Calculated properties

1. MgSr2 (I4/mmm, no. 139): PBE volume 42.7 Å³ per atom
2. CrTlGeS4 (Pm, no. 6): r2SCAN hole mass in the heaviest direction 6.20 mₑ, holes' distance to the next band at their edge 0.21 eV, electrons' least distance to the next band, among the states near their edge 0.88 eV, holes' least distance to the next band, among the states near their edge 0.05 eV
3. BiBa2BrCl6 (Imm2, no. 44): r2SCAN+rVV10 magnetic moment 0.00 μB per atom
4. TaMoS4 (R3m): r2SCAN+rVV10 magnetic moment 0.10 μB per atom
5. ε-gallium selenide: r2SCAN+rVV10 electron effective mass 0.27 electron masses; vs experimental value: GaSe (phase not stated): electron mass = 0.5 m_e (in the basal plane)
6. ScRbP2O7 (R3m, no. 160): r2SCAN highest zone-centre line's slope with pressure 8.20 cm⁻¹ per GPa, highest zone-centre line's Grüneisen parameter 0.82, slope with pressure of the highest Raman-active line 8.20 cm⁻¹ per GPa, least Grüneisen parameter of a zone-centre line above 50 cm⁻¹ -4.82, bulk modulus under hydrostatic pressure 113 GPa, highest vibration at Γ, without the longitudinal shift 1122 cm⁻¹
7. NbGaOCl5 (P-1, no. 2): r2SCAN density 2.51 g/cm³, energy above competing phases 37 meV/atom, cohesive energy 3.99 eV/atom
8. KICl2 (potassium dichloroiodate) (Pnnm, no. 58): r2SCAN electronic permittivity by r2SCAN 3.11
9. ZrCu2TeI4 (I4, no. 79): r2SCAN+rVV10 formation energy -0.51 eV per atom
10. rhombohedral lanthanum ferrite: r2SCAN+U calculated band gap 2.76 eV
11. W2Ta (P-3m1, no. 164): PBEsol, Reuss's bound at 300 K Reuss bulk modulus at 300 K by PBEsol 278 GPa
12. ZnSrSb2 (I4/mmm, no. 139): r2SCAN+rVV10 width of the hyperbolic range of photon energy 1.25 eV, chroma C* 17, lightness L* 63, redness a* 2, yellowness b* -17, least plasma energy over polarisations 0.66 eV
13. NaH (sodium hydride) (P6_3/mmc, no. 194): r2SCAN volume 16.5 Å³ per atom; vs experimental value: NaH (Fm-3m): volume = 14.53 Å³/atom (diffraction)
14. TcO3F (pertechnetyl fluoride) (P2_1/c, no. 14): r2SCAN+rVV10 with independent particles and HSE06's gap, at long wavelengths long-wave birefringence by independent particles 0.184, long-wave refractive index by independent particles 2.01
15. Ba2PtCuP2 (Pmm2): PBEsol magnetic moment 0.00 μB per atom
16. AgPd2S3 (P-3m1): HSE06 calculated least direct gap 0.78 eV